| Formula | Space group | Case | Method | V/N [Å3/atom] | measured |
|---|---|---|---|---|---|
| monoclinic Fe₂Pt₃Ni | C2/m, No. 12 | - | EAM (force field) | 12.8 | - |
| trigonal Ni₂Li | P3̄m1, No. 164 | - | r2SCAN meta-GGA | 11.0 | - |
| Cs3AuBr2 | I4/mmm | - | rev-vdW-DF2 | 48.7 | - |
| MgCd2Bi2 | P-3m1 | - | MACE-MPA-0 (machine-learned potential) | 29.4 | - |
| orthorhombic Ti₂GaGe₃ | Amm2, No. 38 | (001) biaxial strain, ε = +0.8% | r2SCAN+SOC | 16.0 | - |
| Ga2Al3N5 | I4/mmm | - | WC | 8.9 | - |
| tetragonal CoIrPt₈ | P4/m, No. 83 | - | SevenNet-0 (machine-learned potential) | 15.2 | - |
| triclinic Cu₂ZnSnS₃Se | P1, No. 1 | uniaxial strain ε = +1% along [010] | PET-OMAD-S+D3(BJ) (machine-learned potential) | 19.5 | - |
| tetragonal Hf₄W | I4/m, No. 87 | - | DFT-LDA | 19.4 | - |
| orthorhombic TiW₂TaSi₄ | Pmm2, No. 25 | - | vdW-DF2 | 16.3 | - |
| monoclinic ZnSiPAs | Cc, No. 9 | - | DFT (PBEsol) | 19.9 | - |
| tetragonal MgIr₂Ga | P4/mmm, No. 123 | (100) biaxial strain, ε = -0.75% | SCAN+rVV10 | 13.4 | - |
| Ca3SnSe4 | P4/mmm | -1.6% biaxial strain in the (001) plane | DFT (PBEsol) | 25.0 | - |
| GaAl3As3Sb | Cm | - | WC | 24.7 | - |
| tetragonal MoRh | P4/mmm, No. 123 | - | HISS | 14.1 | - |
| monoclinic AlGaAsSb | Cc, No. 9 | - | MACE-MPA-0 (machine-learned potential) | 26.5 | - |
| hexagonal Sc₃PtGa₂Al₃ | P6̄2m, No. 189 | - | SCAN | 17.4 | - |
| monoclinic Na₂BiSbSe₄ | P2/m, No. 10 | - | HSE06 hybrid DFT | 26.4 | - |
| trirutile MgBi₂O₆ | - | uniaxial strain ε = +3% along [001] | PET-OMat-S+D3(BJ) (machine-learned potential) | 13.2 | - |
| monoclinic CuInTe₂ | Cm, No. 8 | - | DFT (PBEsol) | 29.4 | CuInTe2 (I-42d): volume 29.33 Å³/atom (diffraction) |
| wurtzite GaN | P63mc | +2% biaxial strain in the (10-10) plane | r2SCAN meta-GGA | 11.7 | unstrained GaN (P63mc): volume 11.52 Å³/atom (diffraction) |
| tetragonal YNi₂Si₂ | I4/mmm, No. 139 | - | DFT (PBEsol) | 14.6 | volume 14.97 Å³/atom (diffraction) |
| cubic Li₃P | Pm3̄n, No. 223 | - | DFT-LDA | 12.8 | Li3P (P63/mmc): volume 14.63 Å³/atom (167 K, diffraction) |
| rhombohedral Cd₂Be₅Te₇ | R3m, No. 160 | - | r2SCAN meta-GGA | 26.0 | - |